orthorhombic Hg3Cs2S4 (Ibam) by revTPSS -> formation energy from the elements -0.62 eV atom⁻¹
cubic Cr2NiO4 by HSE06 hybrid DFT (remark: in its own antiferromagnetic order) -> magnetic moment per atom 0.00 μ_B/atom; vs observed: saturation moment per atom 0.043 μB (spinel)
B2 TlCl by DFT (PBE) -> highest zone-center phonon frequency with LO-TO splitting 147 1/cm, ωLO(q → 0) 147 1/cm; vs observed: zone-centre LO phonon 158 cm⁻¹ (infrared reflectivity oscillator fit)
orthorhombic Cr2SiO4 (Fddd) by optB88-vdW -> computed direct band gap 1.80 eV
bixbyite-type Tl2O3 by DFT (PBEsol) -> atomic volume 14.9 Å³ per atom; vs observed: volume 14.65 Å³/atom (diffraction)
Nb2CAs MAX phase by MS2 -> isotropic shear modulus 130 GPa, tensile modulus (isotropic) 326 GPa, polycrystalline Poisson's ratio ν 0.252, single-crystal elastic constant C11 350 GPa, single-crystal elastic constant C12 116 GPa, single-crystal elastic constant C13 170 GPa
cubic Y2O3 (Ia-3) by revPBE -> longitudinal sound speed 6.60 km s⁻¹, shear-wave speed 3.55 km s⁻¹, Debye temperature θD 473 K; vs observed: longitudinal speed of sound 6.876 km/s (polycrystal, 99.99% dense, ultrasonic pulse-echo), transverse speed of sound 3.712 km/s (polycrystal, 99.7% dense, ultrasonic), Debye temperature 465 K (cubic, single crystal)
Ni2MnIn (Fm-3m) by HSE06+D3 (remark: D3 may have made this false) -> atomic volume 13.7 Å³ per atom; vs observed: volume 13.96 Å³/atom (diffraction)
Ca4Al6WO16 (I-43m) by r²SCAN+rVV10 -> atomic volume 15.1 Å³ per atom; vs observed: volume 14.85 Å³/atom (diffraction)
α-CuSCN by rev-vdW-DF2 -> atomic volume 16.2 Å³ per atom; vs observed: volume 16.53 Å³/atom (diffraction)
rock-salt LaS by DFT-LDA -> TO phonon wavenumber at the Brillouin zone centre 275 1/cm
CsCl-type CsI by BLYP -> atomic volume 56.1 Å³ per atom; vs observed: volume 47.62 Å³/atom (diffraction)
orthorhombic Ga2CaO4 (Pna21) by r²SCAN+rVV10 -> a 10.311 Å, unit-cell edge length b 7.665 Å, unit-cell parameter c 9.089 Å; vs observed: a = 10.189, b = 7.725, c = 9.032 Å (diffraction, on the paper's own axes)
hexagonal Lu5Si3 (P63/mcm) by B3LYP -> atomic volume 23.2 Å³ per atom; vs observed: volume 22.35 Å³/atom (diffraction)
orpiment (As2S3) (P21/c) by PET-OMATPES (a learned potential that was trained on r²SCAN), at its own relaxed structure and not DFT's -> atomic volume 26.0 Å³ per atom; vs observed: volume 23.14 Å³/atom (diffraction)
NaCl-type YS by BEEF-vdW -> a 5.542 Å; vs observed: a = 5.487 Å (diffraction)